First-principles data

At the PBE+U level, CaPbTi2O6 (space group I4mm) shows a volume per atom of 13 Å3/atom.

At the PET-OMat-S (machine-learned potential) level, ordered Ta$_{0.5}$Nb$_{0.5}$NiAl$_2$ (space group #8) shows a volume per atom of 15 Å3/atom.

At the rigid-ion Morse (force field) level, SrTiO$_3$ (space group #194) shows a volume per atom of 13 Å3/atom. In the lab, SrTiO3 (Pm-3m) shows a volume of 11.91 Å³/atom (diffraction).

According to DFT-PBE, WTaSi$_4$ (space group #51) has a volume per atom of 15 Å3/atom.